Simulation summary

Formula  Space group  Case  Method  Remark  Result  measured
ferroelectric LiTaO3  -  -  PBEsol  without LO-TO splitting  highest phonon wavenumber at q = 0 (without LO–TO splitting) 903 cm^-1  -
Ca2AlAsO6  #225  external pressure of 6 GPa  PBEsol  -  theoretical minimum direct energy gap 2.365 eV  -
t-HfO2  -  (001) biaxial strain, ε_∥ = +2%, ε_⊥ = 0  GW (G0W0 from PBE)  -  theoretical band gap E_g 5.83 eV  unstrained HfO2 (phase not stated): band gap 5.65 eV (300 K)
rhombohedral BiFeO3  R3c  +0.5% biaxial strain in the (0001) plane  PBE  -  lattice strain perpendicular to the (0001) planes -0.361 %  -
NiVTe4  P21/m  -1.2% uniaxial strain along [010]  PBEsol  -  electronic DOS in a window of about ±0.4 eV centered on the Fermi energy 0.598 states/eV per atom; ΔE vs. the undeformed cell 0.416 meV atom⁻¹; σ_uniaxial (tensile > 0) -0.559 GPa  -
NiPS3  -  isolated sheet  PBEsol  doubtful  work function Φ 5.06 eV  -
B2 FeRh  -  -  SCAN  -  electronic DOS in a window of about ±0.2 eV centered on the Fermi energy 0.791 states/eV per atom; ⟨v_F⟩ 3.308 10⁵ m/s; DOS spin polarization near E_F -80.63 %; largest on-site spin moment 3.382 Bohr magnetons  ordered moment 3 μB (CsCl structure, for Fe, neutron scattering)
HgTe  #186  -  PBEsol  -  mean atomic volume 34.6 Å³/atom  HgTe (F-43m): volume 34.01 Å³/atom (diffraction)
B20 MnSi  #198  -  PBEsol  -  mean atomic volume 11.2 Å³/atom  volume 11.82 Å³/atom (diffraction)
rutile TiO2  #136  (100) biaxial strain, ε_∥ = +3%, ε_⊥ = 0  optB86b-vdW  -  theoretical minimum direct energy gap 1.715 eV  unstrained TiO2 (rutile, P42/mnm): smallest direct gap 3.2 eV
ordered Hg0.5Zn0.5Te  #160  -  PBE  -  lowest zone-center optical phonon frequency (negative if imaginary) 28.40 cm^-1  -
KYCu2O4  #38  -  LDA  doubtful  largest on-site spin moment 0.445 Bohr magnetons  -